## CZTSe (space group I-42m, tetragonal), ε_[110] = -1.6%, uniaxial
r2SCAN results
remark: without LO-TO splitting
top optical phonon: 230 cm-1
experiment: unstrained Cu2ZnSnSe4 (I-4): highest zone-centre phonon = 236 cm⁻¹ (powder, Raman)

## LiTaF6 (space group Fm-3m)
r²SCAN+D3(BJ)-ATM results
remark: without LO-TO splitting
top optical phonon: 718 cm-1